Calculated properties

At the GGA-PBEsol level, rhombohedral AgCuNiSn (space group R-3m) shows a V/N of 14.6 Å³/atom.

According to r²SCAN, rhombohedral Ir3S8 (space group R-3) has a V/N of 16.7 Å³/atom.

According to r²SCAN, orthorhombic Ba2Na2SeSF2 (space group Imma) has a V/N of 23.3 Å³/atom.

At the r²SCAN level, rhombohedral CaHfN2 (space group R-3m) shows a V/N of 13.0 Å³/atom.

At the r2SCAN+SOC level, rhombohedral ordered In0.5Al0.5Te (space group R3m) shows a V/N of 28.7 Å³/atom.

According to r2SCAN+rVV10, orthorhombic TiNi2Cu (space group Pmmn) has a V/N of 11.7 Å³/atom.

At the r²SCAN level, tetragonal FeCoZn (space group I4mm) shows a V/N of 12.1 Å³/atom.

According to GGA-PBEsol, W2Cr (space group I4/mmm) has a V/N of 14.3 Å³/atom.

According to PET-OMat-S (machine-learned potential), orthorhombic CsScTe2 (space group Cmcm) has a V/N of 36.6 Å³/atom.

At the r²SCAN level, rhombohedral Cu3AgIn4Te8 (space group R3m) shows a V/N of 31.2 Å³/atom.

According to PET-MAD-S 1.6 (machine-learned potential), β-AgGaO2 has a V/N of 13.6 Å³/atom. When it is measured, the volume is 13.59 Å³/atom (293 K, diffraction).

At the PET-OMat-S (machine-learned potential) level, orthorhombic BaSrHfS4 (space group Cmmm) shows a V/N of 27.0 Å³/atom.

According to GGA-PBEsol, monoclinic Ta5Zn (space group P2/m) has a V/N of 17.0 Å³/atom.

According to PET-OMAD-S (machine-learned potential), monoclinic Ca4IrCu (space group C2/c) has a V/N of 26.9 Å³/atom.

At the HSE level, orthorhombic Lu3In5 (space group Cmmm) shows a V/N of 24.7 Å³/atom.

At the SevenNet-0 (machine-learned potential) level, Cu2InSn (space group Pmmn) shows a V/N of 19.2 Å³/atom.

According to PET-MAD-S 1.6 (machine-learned potential), monoclinic Ba2N2At (space group C2/c) has a V/N of 28.5 Å³/atom.

At the GGA-PBEsol level, cubic Cr4Ru8Be3Sn (space group Pm-3m) shows a V/N of 12.4 Å³/atom.

According to SevenNet-l3i5 (machine-learned potential), cubic Hf4Ta4Mn7Ru (space group P-43m) has a V/N of 15.4 Å³/atom.

According to HSE, Zr2Pt2GeSi (space group R3m) has a V/N of 19.1 Å³/atom.

At the r²SCAN level, tetragonal CaNiSi3 (space group I4mm) shows a V/N of 15.9 Å³/atom.

At the r²SCAN level, cubic YRu4As12 (space group Im-3) shows a V/N of 18.2 Å³/atom.

According to r²SCAN, BeHg3Te4 (space group Amm2) has a V/N of 32.0 Å³/atom.

At the MACE-MPA-0 (machine-learned potential) level, monoclinic BaSr2Mn2Si4O14 (space group C2) shows a V/N of 13.3 Å³/atom. Experimentally, it has a volume of 12.64 Å³/atom (diffraction).

At the rVV10 level, trigonal Hf2ZrS3Se3 (space group P31m) shows a V/N of 24.3 Å³/atom.

According to HSE, tetragonal Cu2PtNiAl4 (space group P4/mmm) has a V/N of 13.1 Å³/atom.

At the GGA-PBEsol level, monoclinic In3Al2BAs6 (space group Cm) shows a V/N of 23.7 Å³/atom.

According to PET-MAD-S 1.6 (machine-learned potential), rhombohedral BaCa6 (space group R-3) has a V/N of 45.4 Å³/atom.

At the HSE level, tetragonal MgCu2TiS4 (space group I-4) shows a V/N of 19.8 Å³/atom.

At the PET-OMAD-S (machine-learned potential) level, hexagonal InYGa (space group P-62m) shows a V/N of 22.2 Å³/atom.

At the PET-OMAD-S+D3(BJ) (machine-learned potential) level, Mg2Hg3Te4Se (space group I-4m2) shows a V/N of 31.3 Å³/atom.

According to HSE, rhombohedral TaTiV3Cu (space group R3m) has a V/N of 14.3 Å³/atom.